DFT results

Calculations on Mg2ZnF6 [I4_1/amd, no. 141] with DFT (PBE) yield a cell volume per atom of 12.9 Å^3/atom.
With r2SCAN+U+rVV10, we obtain for V2SCl3 [C2/c, no. 15] a cell volume per atom of 19.7 Å^3/atom.
With r2SCAN+rVV10, we obtain for CsMnSe2 [I-4m2] a cell volume per atom of 29.7 Å^3/atom.
Calculations on Cs2TiO3 [Cmcm, no. 63] with HSE06 hybrid DFT yield a cell volume per atom of 23.6 Å^3/atom.
Calculations on Ag2MgSe2 [P-42m, no. 111] with r2SCAN meta-GGA yield a cell volume per atom of 23.3 Å^3/atom.
With r2SCAN+rVV10, we obtain for BiPtI [F-43m, no. 216] a cell volume per atom of 31.8 Å^3/atom.
With r2SCAN+rVV10, we obtain for Y4Mn5Ga3 [C2/m] a cell volume per atom of 19.4 Å^3/atom.
Experimentally, CsNdTe2 (R-3m) has a volume of 40.78 Å³/atom (diffraction). With r2SCAN+rVV10, we obtain for CsNdTe2 [R-3m, no. 166] a cell volume per atom of 41.3 Å^3/atom.
With r2SCAN+U, we obtain for Sr2NdFeO5 [Ima2] a cell volume per atom of 14.6 Å^3/atom.
With r2SCAN+rVV10, we obtain for CsNa2Bi [Fm-3m, no. 225] a cell volume per atom of 33.5 Å^3/atom.
Calculations on double perovskite Sr2CuOsO6 with r2SCAN meta-GGA yield a cell volume per atom of 12.3 Å^3/atom.
Calculations on FeOCl·H2O [P2_1, no. 4] with r2SCAN+rVV10 yield a cell volume per atom of 13.4 Å^3/atom.
Calculations on NaAl3P2S2 [P-4m2, no. 115] with r2SCANh yield a cell volume per atom of 21.8 Å^3/atom.
Calculations on Li2Co3F8 [P4_332, no. 212] with r2SCAN+U yield a cell volume per atom of 11.6 Å^3/atom.
With DFT (PBE), we obtain for WB6 [Pnnm] a cell volume per atom of 7.7 Å^3/atom.
With r2SCAN meta-GGA, we obtain for TbPd4Cd3 [Im-3m, no. 229] a cell volume per atom of 17.9 Å^3/atom.